Computed values

Within MS0, the (100) face of BaMg2AgZn in I4mm, no. 107 (thickness t = 6.8 Å) is found to have a work function of 3.08 eV.
Within DFT-PBEsol, Be2GeSiAsP3 in P1, no. 1 is found to have a volume of 17.5 Å³ per atom.
Within r2SCAN+D3(BJ), the neutral Sc_i defect in ScHf3Te8 in C2/m, no. 12 (24-atom cell, μ_i = μ_i(pure element)) is found to have a formation energy of -2.84 eV.
Within rMS-RPBEl, the (110) surface of Y8Al in I4/mmm (22.1 Å film) is found to have a density of states within about 0.2 eV of the Fermi level of 1.754 states/eV per atom.
A (100)-oriented film of Cd3Zn2S5 (~8 Å thick ({110} of the parent cubic lattice), outermost S replaced by O) was studied in DFT-HSE06, where its electron affinity equals 4.06 eV.
Within LDA+U, Ba2CaPbTi4O12 in Fmm2, no. 42 (remark: doubtful: it includes the strain energy of another functional's geometry) is found to have an energy of mixing from BaPbTi2O6 and BaCaTi2O6 in the Pmm2 structure of 1.134 meV/atom.
BaCu2Si in C2/m, no. 12 was studied in DFT-PBEsol, where its bulk modulus equals 64 GPa.
The (110) face of RhPdZnGa in P4mm, no. 99 (thickness t = 8.6 Å) was studied in DFT (LDA), where its work function equals 5.14 eV.
The Pb_Ta defect in L12 TaRh3 (1-in-8 replacement) was studied in rMS-RPBEl, where its density of states within about 0.4 eV of the Fermi level equals 0.574 states/eV per atom.
Within DFT-r2SCAN, the Pt_Ru defect in YRu2Ga2B in P4/mmm, no. 123 (1-in-8 replacement) is found to have a substitution energy of -0.06 eV.
La substituting for Ca in CaAl4 in I4/mmm (1 in 9) was studied in rVV10, where its density of states within about 0.4 eV of the Fermi level equals 0.361 states/eV per atom.
Within DFT-PBEsol, BaCu2Ga5 in C2/m, no. 12 is found to have a volume of 18.3 Å³ per atom.
CaCo2BP in I4mm, no. 107 was studied in DFT-PBEsol, where its density of states within about 0.4 eV of the Fermi level equals 0.439 states/eV per atom.
Within DFT-r2SCAN, the (010) face of Pt5Pd4 in Immm, no. 71 (thickness t = 16.5 Å) is found to have a density of states within about 0.2 eV of the Fermi level of 1.937 states/eV per atom.
Within DFT-HSE06, distrontium stannate (Sr2SnO4) in P4_2/ncm, no. 138 is found to have a calculated widest gap near the Fermi level of 4.610 eV and a calculated gap between filled and empty levels of 4.610 eV. Experiment gives Sr2SnO4 (Cmce) an optical gap of 4.6 eV (roughly, at an unstated temperature, by optical absorption).
Sn3Si5Ge8 in Pm was studied in DFT-r2SCAN, where its lattice constant a equals 7.057 Å, its lattice constant b equals 4.068 Å and its lattice constant c equals 13.54 Å.